Formula, Space group, System, measured, Functional, Remark, Average volume per atom [Å³/atom]
alpha-Sr3P2O8, R-3m, -0.8% biaxial strain in the (0001) plane, unstrained Sr3P2O8 (R-3m): volume 12.69 Å³/atom (diffraction), MACE-MPA-0 (machine-learned potential), -, 13.1
PtPd2NiSi4, Pm, -, -, MACE-MPA-0 (machine-learned potential), -, 14.2
B2 ScAg, -, -, volume 19.86 Å³/atom (diffraction), PBE+D2, -, 20.3
MnP-type RuAs, -, -, -, MACE-MPA-0 (machine-learned potential), doubtful: it relaxed to a cell whose proportions differ from the given one's by over 8%, 15.6